DFT results

| crystal | space group | case | experimental value | theory | remark | result |
|---|---|---|---|---|---|---|
| Cu₂TiSi | P4/mmm | - | - | r2SCAN meta-GGA | - | average DOS within approximately ±0.2 eV of the Fermi level 0.574 states/eV per atom; avg. Fermi velocity v_F 3.825 10⁵ m/s; polarization-averaged intraband plasma energy 4.659 eV; free-carrier plasma energy in the ab plane 4.759 eV; Drude ħω_p (c-axis component) 4.452 eV; directionally averaged resistivity–mean free path product 10.81 10⁻¹⁶ Ω m² |
| BaMnGe | P4/nmm | - | ordered moment = 3.7 μB (powder, for Mn, neutron diffraction) | DFT-LDA | - | average DOS within approximately ±0.2 eV of the Fermi level 1.131 states/eV per atom; spin polarization near E_F -39.97 %; maximum site-projected spin moment 3.181 μB |
| Al₂Ta | P6/mmm | on the lattice of ZrAl2 | - | TM | - | average DOS within approximately ±0.2 eV of the Fermi level 1.028 states/eV per atom; avg. Fermi velocity v_F 3.539 10⁵ m/s |
| NaSrBa₂ | F-43m | on the lattice of Ba2SrCa | - | WC | - | average DOS within approximately ±0.2 eV of the Fermi level 1.520 states/eV per atom |
| alpha-SnO | P4/nmm | - | - | DFT-LDA | - | average DOS within approximately ±0.2 eV of the Fermi level 0.075 states/eV per atom |
| CuAg₂SbS₄ | I-42m | - | - | r²SCAN+SOC | - | average DOS within approximately ±0.2 eV of the Fermi level 0.056 states/eV per atom |
| Zn₅Sr | P6/mmm | - | - | DFT (PBEsol) | doubtful | average DOS within approximately ±0.2 eV of the Fermi level 0.346 states/eV per atom |
| AlGaNAs | P3m1 | at 9 GPa | - | r²SCAN+D3(BJ)-ATM | - | average DOS within approximately ±0.2 eV of the Fermi level 0.105 states/eV per atom; polarization-averaged intraband plasma energy 2.428 eV; free-carrier plasma energy in the ab plane 2.627 eV; Drude ħω_p (c-axis component) 1.971 eV; directionally averaged resistivity–mean free path product 48.10 10⁻¹⁶ Ω m²; (ρλ)_ab 38.98 10⁻¹⁶ Ω m² |
| Al₃WHf₂ | R-3m | - | - | DFT (PBEsol) | - | average DOS within approximately ±0.2 eV of the Fermi level 0.654 states/eV per atom |
| VGeAs | I4mm | on the lattice of NbGeAs | - | r2SCAN meta-GGA | - | average DOS within approximately ±0.2 eV of the Fermi level 0.604 states/eV per atom; avg. Fermi velocity v_F 3.054 10⁵ m/s |
| PdLa₂Si₃ | Pmm2 | - | - | r²SCAN+SOC | - | average DOS within approximately ±0.2 eV of the Fermi level 0.375 states/eV per atom |
| Cu₂PdSr | R-3m | - | - | LDA+SOC | doubtful | average DOS within approximately ±0.2 eV of the Fermi level 0.384 states/eV per atom |
| AuCaAs | P-6m2 | - | - | r2SCAN meta-GGA | - | average DOS within approximately ±0.2 eV of the Fermi level 0.237 states/eV per atom; avg. Fermi velocity v_F 4.623 10⁵ m/s |
| phi-AgIn2 | I4/mcm | -3% biaxial strain in the (001) plane, other dimensions held | - | LAK | - | average DOS within approximately ±0.2 eV of the Fermi level 0.346 states/eV per atom |
| IrCoV₂La | Cmcm | - | - | BEEF-vdW | - | average DOS within approximately ±0.2 eV of the Fermi level 0.847 states/eV per atom |
| CoAgB | P4/nmm | on the lattice of MgCoB | - | SCAN | - | average DOS within approximately ±0.2 eV of the Fermi level 0.433 states/eV per atom |
| Ag₃Li | Pm-3m | on the lattice of PtAg3 | - | rev-vdW-DF2 | doubtful | average DOS within approximately ±0.2 eV of the Fermi level 0.337 states/eV per atom; avg. Fermi velocity v_F 9.639 10⁵ m/s |
| NiTaSi₄ | R-3m | - | - | HSE12s | - | average DOS within approximately ±0.2 eV of the Fermi level 0.396 states/eV per atom |
| NbSi | Cmcm | on the lattice of ZrSi | - | rSCAN | - | average DOS within approximately ±0.2 eV of the Fermi level 0.605 states/eV per atom; avg. Fermi velocity v_F 4.747 10⁵ m/s |
| Ta2AlC MAX phase | P63/mmc | - | - | HSE06 hybrid DFT | - | average DOS within approximately ±0.2 eV of the Fermi level 0.288 states/eV per atom |
| In₂ZnPt | P6₃/mmc | - | - | DFT (PBEsol) | - | average DOS within approximately ±0.2 eV of the Fermi level 0.467 states/eV per atom |
| tin arsenide | P6₃/mmc | - | - | HSE06 hybrid DFT | - | average DOS within approximately ±0.2 eV of the Fermi level 0.200 states/eV per atom |
| Au₅Ta | P-62m | - | - | r2SCAN meta-GGA | - | average DOS within approximately ±0.2 eV of the Fermi level 0.356 states/eV per atom; polarization-averaged intraband plasma energy 4.353 eV; free-carrier plasma energy in the ab plane 4.471 eV; Drude ħω_p (c-axis component) 4.106 eV; directionally averaged resistivity–mean free path product 16.89 10⁻¹⁶ Ω m²; (ρλ)_ab 16.18 10⁻¹⁶ Ω m² |
| Mo₄W₅ | I4/mmm | at 5 GPa | - | r²SCAN+SOC | - | average DOS within approximately ±0.2 eV of the Fermi level 0.435 states/eV per atom |